Simulation summary

compound; symmetry; case; method; remark; result; experimental value
NiCu5Al4; Cm; -; DFT-HSE06; -; N(E) within ~0.4 eV of E_F 0.253 states/eV per atom; -
Ti2WAl; Fm-3m; (110) facet, 6.7-Å-thick slab; DFT-HSE06; -; electron work function 4.65 eV; -
Nb2Ti3C5; R-3m; neutral C vacancy defect (site 1 of 3), vs. pure elements, 40 atoms/cell; DFT-HSE06; doubtful: it includes the strain energy of another functional's geometry; formation enthalpy 0.82 eV; -
SrCaZnAs2; Cmc21; Si substituting for As (6-fold site), 1 out of 12; DFT-HSE06; -; energy of substitution 2.70 eV; -
ZrIn3; I4/mmm; neutral In vacancy defect (site 1 of 2), In-rich limit, 36-atom supercell; DFT-HSE06; doubtful: it includes the strain energy of another functional's geometry; formation enthalpy 1.99 eV; -
ZrPtSi; P-62m; (10-10) facet, 20.8-Å-thick slab; r²SCAN+D3(BJ); doubtful: it includes the strain energy of another functional's geometry; surface energy σ 2.55 J/m^2; -
Ta6WMo5; Immm; -; optB86b-vdW; -; N(E) within ~0.4 eV of E_F 0.753 states/eV per atom; -
BaTiO3; Amm2; Cd substituting for Ti, 25% Cd; DFT-r2SCAN; doubtful: the moment doesn't fit the electron count, so bands are partly filled on this k-mesh; "net μ_spin per cell 1.698 μ_B; maximum local spin moment 0.156 μ_B"; -
tetradymite (Bi2Te2S); R-3m; Mg substituting for Bi, 1 in 14; r²SCAN+D3(BJ); -; "calculated maximum gap around the Fermi energy 0.746 eV; calculated highest occupied to lowest unoccupied eigenvalue gap 0.000 eV"; undoped Bi2Te2S (R-3m): band gap = 0.22 eV (polycrystal, from the Seebeck coefficient against temperature)
Mg3YCu8; Cm; -; r²SCAN+SOC; -; N(E) within ~0.4 eV of E_F 0.443 states/eV per atom; -
ordered MoS1.5Se0.5; Pmc21; neutral Cu interstitial, vs. pure elements, 24 atoms/cell; PET-MAD-S 1.6+D3(BJ) (machine-learned potential); -; formation enthalpy 0.57 eV; -
Pd2AuSe3; P-3m1; Sb substituting for Au, 1 in 6; DFT-r2SCAN; -; N(E) within ~0.4 eV of E_F 0.247 states/eV per atom; -
Hf3Pd4Ge2Si2; C2/m; Zr substituting for Hf (13-fold site), 1 out of 9; r²SCAN+SOC; doubtful: it includes the strain energy of another functional's geometry; energy of substitution -0.30 eV; -
TaTi2SiC4; P3m1; -; DFT-PBEsol; -; K_0 191 GPa; -
Ag7Al; Pmmm; -; DFT-r2SCAN; -; "a-axis lattice constant 2.922 angstrom; unit-cell edge length b 5.850 angstrom; length of lattice vector c 7.960 angstrom"; -
cementite-type Cr3C; -; (001) facet, 8.9-Å-thick slab; DFT-PBEsol; -; surface energy σ 3.29 J/m^2; -
Sn2SiTeSe2S; Cm; -; DFT-HSE06; -; "mean nearest-neighbor distance d_NN(Se) 2.248 angstrom; mean nearest-neighbor distance d_NN(Te) 2.548 angstrom"; -
Fr2ScAgCl6; Fm-3m; (110) facet, 14.7-Å-thick slab; DFT-PBEsol; -; electron affinity (EA) 3.40 eV; -
PuCl3; P63/m; (0001) facet, 8.3-Å-thick slab; LDA+U+SOC; -; ionization potential (IP) 7.08 eV; -
RuCu2Al6; P-3m1; (11-20) facet, 8.1-Å-thick slab; DFT-HSE06; -; calculated band gap 0.00 eV; -
W5Mo7; C2/m; (100) surface, 20.0 Å film; r²SCAN+SOC; -; N(E) within ~0.2 eV of E_F 0.585 states/eV per atom; -
η-Nb3Cr3C; -; Ta substituting for Nb, 1 out of 12; AM05; doubtful: the average over energy may be far from the value at the Fermi level itself, and can even change the other way; N(E) within ~0.4 eV of E_F 0.820 states/eV per atom; -
TiCl2; Fmm2; Nb substituting for Ti, 1 out of 12; SCAN; doubtful: it includes the strain energy of another functional's geometry; energy of substitution 2.23 eV; -
NbWMo2; Fm-3m; neutral Mo-on-W antisite, 32-atom cell; DFT-r2SCAN; -; "average outward breathing displacement of the defect's nearest neighbours -0.001 angstrom; maximum host-atom displacement 0.002 angstrom"; -
Rh3Ga; -; (111) film, about 13 Å thick; HSE12s; -; N(E) within ~0.2 eV of E_F 0.637 states/eV per atom; -
V2O3; C2/m; (100) surface, 19.9 Å film; DFT-HSE06; doubtful: it includes the strain energy of another functional's geometry; surface energy σ 1.81 J/m^2; -
ZrNiCuSi2; I-4m2; -; SevenNet-l3i5 (machine-learned potential); -; formation enthalpy -0.67 eV/atom; -
HfZrMoIr; F-43m; (110) facet, 4.6-Å-thick slab; DFT-r2SCAN; -; N(E) within ~0.2 eV of E_F 0.950 states/eV per atom; -
YCo2Si2; I4/mmm; neutral Y vacancy defect, vs. pure elements, 25 atoms/cell; DFT-HSE06; doubtful: it includes the strain energy of another functional's geometry; formation enthalpy 5.32 eV; -
Ti5Ga3; I4/mcm; -; DFT-r2SCAN; -; average volume per atom 16.2 Å^3/atom; Ti5Ga3 (P63/mcm): volume = 16.55 Å³/atom (diffraction)
Pt5NiGeSi2; I-4m2; -; DFT-r2SCAN; -; N(E) within ~0.2 eV of E_F 0.295 states/eV per atom; -
PtPd4Ag2Au2; Immm; -; DFT-PBEsol; -; average volume per atom 15.5 Å^3/atom; -